DFT results

| Formula | Symmetry | System | experiment | Method | Result |
|---|---|---|---|---|---|
| CsCl-type TiRu | - | +3% biaxial strain in the (110) plane | - | PBE | D(E) averaged from about 0.2 eV below to about 0.2 eV above EF 0.261 states/eV per atom; mean carrier speed at the Fermi energy 6.894 10⁵ m/s; direction-averaged Drude plasma frequency 4.708 eV; (ρλ)_avg over directions 15.46 10⁻¹⁶ Ω m²; ΔE vs. the undeformed cell 27.79 meV atom⁻¹; average in-plane stress (σxx + σyy)/2 (tensile > 0) 9.599 GPa |
| tetragonal AgAl | I4₁/amd | - | - | r2SCAN | D(E) averaged from about 0.2 eV below to about 0.2 eV above EF 0.340 states/eV per atom; mean carrier speed at the Fermi energy 10.34 10⁵ m/s |
| Ca2N | R-3m | -1.5% biaxial strain in the (0001) plane | unstrained Ca2N (R-3m): plasma energy = 2.78 eV (Drude-Lorentz fit to reflectivity) | revPBE | D(E) averaged from about 0.2 eV below to about 0.2 eV above EF 0.274 states/eV per atom; mean carrier speed at the Fermi energy 5.013 10⁵ m/s; direction-averaged Drude plasma frequency 2.788 eV; ab-plane unscreened plasma frequency 3.354 eV; free-carrier plasma energy in the c direction 0.914 eV; (ρλ)_avg over directions 32.11 10⁻¹⁶ Ω m² |
| rock-salt InSe | Fm-3m | - | - | r2SCAN | D(E) averaged from about 0.2 eV below to about 0.2 eV above EF 0.483 states/eV per atom; mean carrier speed at the Fermi energy 8.455 10⁵ m/s; direction-averaged Drude plasma frequency 6.544 eV; (ρλ)_avg over directions 10.83 10⁻¹⁶ Ω m² |
| hexagonal Mo₂AlN | P6₃/mmc | on the lattice of Ti2AlN | - | PBE | D(E) averaged from about 0.2 eV below to about 0.2 eV above EF 0.840 states/eV per atom |
| cubic AgCuSn | F4̄3m | - | - | PBE | D(E) averaged from about 0.2 eV below to about 0.2 eV above EF 0.368 states/eV per atom; mean carrier speed at the Fermi energy 11.27 10⁵ m/s |
| TiTaRu2 | P-6m2 | - | - | r2SCAN+SOC | D(E) averaged from about 0.2 eV below to about 0.2 eV above EF 0.922 states/eV per atom; mean carrier speed at the Fermi energy 3.581 10⁵ m/s |
| tetragonal indium (In) | I4/mmm | +1.5% biaxial strain in the (001) plane | unstrained In (I4/mmm): plasma energy = 10.9 eV (unrestricted Drude plus two-Lorentz fit) | PBEsol | D(E) averaged from about 0.2 eV below to about 0.2 eV above EF 0.456 states/eV per atom; mean carrier speed at the Fermi energy 14.94 10⁵ m/s; direction-averaged Drude plasma frequency 10.55 eV; ab-plane unscreened plasma frequency 10.67 eV; free-carrier plasma energy in the c direction 10.29 eV; (ρλ)_avg over directions 7.121 10⁻¹⁶ Ω m² |
| rutile-type iridium oxide | - | -2.25% biaxial strain in the (100) plane, other dimensions held | - | LDA | D(E) averaged from about 0.2 eV below to about 0.2 eV above EF 0.439 states/eV per atom |
| beta-cobalt aluminide | - | +1.6% biaxial strain in the (001) plane, other dimensions held | - | r2SCAN | D(E) averaged from about 0.2 eV below to about 0.2 eV above EF 0.391 states/eV per atom; mean carrier speed at the Fermi energy 3.079 10⁵ m/s; direction-averaged Drude plasma frequency 3.764 eV; ab-plane unscreened plasma frequency 3.816 eV; free-carrier plasma energy in the c direction 3.656 eV; (ρλ)_avg over directions 19.32 10⁻¹⁶ Ω m² |
| hexagonal RhRu₅ | P6̄m2 | - | - | PBE | D(E) averaged from about 0.2 eV below to about 0.2 eV above EF 0.885 states/eV per atom |
| trigonal Ti₂PtAl | P3m1 | on the lattice of Ti2CuAl | - | r2SCAN+SOC | D(E) averaged from about 0.2 eV below to about 0.2 eV above EF 0.667 states/eV per atom |
| TiNbMoAl5 | P4/mmm | - | - | PBE | D(E) averaged from about 0.2 eV below to about 0.2 eV above EF 0.578 states/eV per atom |
| trigonal MoNbSi | P3m1 | - | - | PBE | D(E) averaged from about 0.2 eV below to about 0.2 eV above EF 0.647 states/eV per atom; mean carrier speed at the Fermi energy 5.463 10⁵ m/s |
| tetragonal RuAlN₂ | P4̄m2 | - | - | r2SCAN | D(E) averaged from about 0.2 eV below to about 0.2 eV above EF 0.576 states/eV per atom; mean carrier speed at the Fermi energy 2.779 10⁵ m/s; degree of spin polarisation around EF -67.89 %; largest on-site spin moment 0.523 Bohr magnetons |
| gamma-CuTi-type ZrAg | - | at 9 GPa | - | optB88-vdW | D(E) averaged from about 0.2 eV below to about 0.2 eV above EF 0.533 states/eV per atom; mean carrier speed at the Fermi energy 5.267 10⁵ m/s |